{"compound": "La3AgSiS7", "space_group": "P63", "system": "-1% (0001) biaxial strain", "method": "DFT (PBE)", "theoretical band-gap energy [eV]": 2.0}
{"compound": "HgIn", "space_group": "R-3m", "system": "-2.4% (0001) biaxial strain", "method": "r2SCAN meta-GGA", "theoretical band-gap energy [eV]": 0.0, "measured": "unstrained HgIn (R-3m): band gap 0 eV (a metal, no gap)"}
{"compound": "CoAu2AgSn4", "space_group": "P2/m", "system": "-1% uniaxial strain along [010]", "method": "DFT (PBEsol)", "magnetic moment [Bohr magnetons per atom]": 0.0}
{"compound": "InVS2Se2", "space_group": "P-6m2", "method": "optB88-vdW", "remark": "doubtful: it includes the strain energy of another functional's geometry", "ΔEf [eV atom⁻¹]": -0.5}
{"compound": "thiospinel nickel cobalt sulfide", "system": "under uniaxial strain of -3% in the [001] direction", "method": "DFT (PBEsol)", "V/N [Å³ per atom]": 14}
{"compound": "LaB6", "space_group": "Pm-3m", "method": "DFT-LDA", "V/N [Å³ per atom]": 10, "measured": "volume 10.26 Å³/atom (diffraction)"}
{"compound": "Ni4SiGe3", "space_group": "Pm", "system": "-1% biaxial strain in the (001) plane", "method": "TPSS", "density of electronic states g(E) within roughly 0.2 eV on either side of the Fermi level [states/eV per atom]": 0.319}
{"compound": "GaSbSe3", "system": "two-dimensional structure", "method": "r2SCAN meta-GGA", "density of electronic states g(E) within roughly 0.2 eV on either side of the Fermi level [states/eV per atom]": 0.287}
{"compound": "Sc2Te3 (scandium(III) telluride)", "system": "two-dimensional structure", "method": "DFT (PBEsol)", "theoretical Eg (direct) [eV]": 0.988}
{"compound": "Ir2CoNi5Si8", "space_group": "Pm", "method": "r2SCAN meta-GGA", "V/N [Å³ per atom]": 13}
{"compound": "γ-CuI", "space_group": "F-43m", "system": "-2.25% biaxial strain in the (111) plane", "method": "PBEsol+D3", "V/N [Å³ per atom]": 25, "measured": "unstrained CuI (F-43m): volume 29.08 Å³/atom (diffraction)"}
{"compound": "VS (vanadium monosulfide)", "space_group": "Cmcm", "method": "DFT (PBE)", "theoretical band-gap energy [eV]": 0.0}